Crystal  Symmetry  Case  Theory  Result  observed
ordered KCuSe0.5S0.5  P-6m2, #187  -  r2SCAN+rVV10 with independent particles and HSE06's gap  polarization-dependent absorption edge shift 2.54 eV; independent-particle electronic dielectric constant 5.48; maximum theoretical power conversion efficiency (PCE) of a solar absorber layer 500 nm thick 31.6 %; absorption coefficient at 589 nm 4.17 per μm  -
Bi2Se2S  Pnma, #62  -  DFT (r2SCAN)  calculated direct gap E_g^dir 1.40 eV  -
BaMgHgSb2  Pnma, #62  temperature: 300  Boltzmann equation in PBEsol  isotropic average of κ_ph at T = 300 K from the Peierls-Boltzmann equation at the PBEsol level 0.44 W/(m K); smallest eigenvalue of κ_lat (PBEsol, phonon BTE, T = 300 K) 0.29 W/(m K); lattice thermal conductivity anisotropy κ_max/κ_min at 300 K (PBEsol, BTE) 2.33; PBEsol-BTE average phonon linewidth normalized by frequency at 300 K 5.66 %; coherence fraction κ_C/κ_L at 300 K (PBEsol, BTE) 25.09 %  -
LaZn2NbN4  I-42m, #121  -  DFT (r2SCAN)  enthalpy of formation -0.89 eV/atom  -
Ta2W3Si10  C2/m, #12  -  DFT (r2SCAN)  cell volume per atom 13.8 Å³/atom  -
BaBS3  P1, #1  -  TASK  excess of the minimum direct energy gap over E_g (DFT, TASK functional) 0.02 eV  -
Sc2PdB3C3Bi(0001) slab  R3, #146  -  DFT (r2SCAN)  surface energy per unit area 1.47 J/m^2  -
NaAlAs4  Pnma  temperature: 300  Boltzmann equation in r2SCAN+rVV10  BTE-calculated mean phonon thermal conductivity κ_ph at 300 K using the r²SCAN functional 1.84 W/(m K); minimum over directions of the lattice thermal conductivity κ_l at 300 K from r2SCAN Boltzmann transport 0.78 W/(m K); anisotropy factor κ_lat(max)/κ_lat(min) at T = 300 K from the BTE with the r2SCAN meta-GGA 4.97; mean fractional phonon linewidth at T = 300 K from r²SCAN Boltzmann transport calculations 2.17 %; off-diagonal fraction κ_OD/κ_L at 300 K (BTE, r2SCAN) 8.30 %  -
Fe8Co3Ni  P-3m1, #164  -  DFT (r2SCAN)  shear modulus G 96 GPa; tensile modulus 247 GPa  -
Sm2SbSi6N11  P4bm  (201) surface  DFT (r2SCAN)  surface energy per unit area 1.80 J/m^2  -
Rb3KAu3Br  R-3m, #166  -  DFT (r2SCAN)  enthalpy of formation -0.70 eV/atom  -
Ti(SeO3)2  Pa-3, #205  -  r2SCAN+rVV10  bulk modulus 37 GPa  -
CaMgZn4Al4Ge4  P-3m1, #164  -  DFT (r2SCAN)  crystal density 4.36 g/cc; energy relative to the most stable decomposition products 27 meV/atom; E_coh per atom 3.02 eV/atom; density of states at the Fermi level 0.14 per eV per atom  -
Sr2La3Nb3O14  C2, #5  gap: HSE06, wavelength: 193, period: 100, width: 30, height: 150  Meep, on r2SCAN with the gap of HSE06  ER of the wire-grid polarizer (WGP) at 193 nm 39.2 dB; transmittance of the wire-grid polariser at a wavelength of 193 nm 26 %  -
half-Heusler LuNiBi  -  -  DFT (r2SCAN)  cell volume per atom 21.4 Å³/atom  -
Pd5CuZn3  I4mm  -  DFT (r2SCAN)  magnetic moment per atom 0.00 μB/atom  -
tetragonal scheelite BiVO4  I41/a  temperature: 300  Boltzmann equation in r2SCAN  BTE-calculated mean phonon thermal conductivity κ_ph at 300 K using the r²SCAN functional 1.59 W/(m K); minimum over directions of the lattice thermal conductivity κ_l at 300 K from r2SCAN Boltzmann transport 1.31 W/(m K); anisotropy factor κ_lat(max)/κ_lat(min) at T = 300 K from the BTE with the r2SCAN meta-GGA 1.32; mean fractional phonon linewidth at T = 300 K from r²SCAN Boltzmann transport calculations 7.01 %; off-diagonal fraction κ_OD/κ_L at 300 K (BTE, r2SCAN) 40.74 %  BiVO4 (C2/c): thermal conductivity = 1.74 W/(m K) (polycrystal, 96% dense, 295 K, laser flash diffusivity with DSC heat capacity)
alpha-tin selenide  Pnma, #62  wavelength: 580, thickness: 500, diameter: 5, bias: 0, gap: HSE06, bands: semilocal  HSE06, with r2SCAN's spin-orbit correction  calculated photodiode band gap 1.15 eV  -
Zr2Sn  I4/mcm, #140  -  DFT (r2SCAN)  cell volume per atom 22.9 Å³/atom  -
triclinic magnesium pyroborate  -  -  hybrid DFT (HSE06)  calculated energy band gap 7.18 eV  -
TlLaS2  R-3m, #166  -  hybrid DFT (HSE06)  calculated direct gap E_g^dir 3.20 eV; calculated energy gap including spin-orbit interaction 2.58 eV  -
LiNbIr6(111) slab  Fm-3m, #225  -  DFT (r2SCAN)  surface energy per unit area 2.32 J/m^2  -
Mo2Tc2C  R-3m, #166  -  DFT (r2SCAN)  cell volume per atom 13.2 Å³/atom  -
spinel magnesium ferrite  -  -  r2SCAN+U  crystal density 4.38 g/cc; energy relative to the most stable decomposition products 44 meV/atom  density = 4.52 g/cm³ (spinel, given as specific gravity)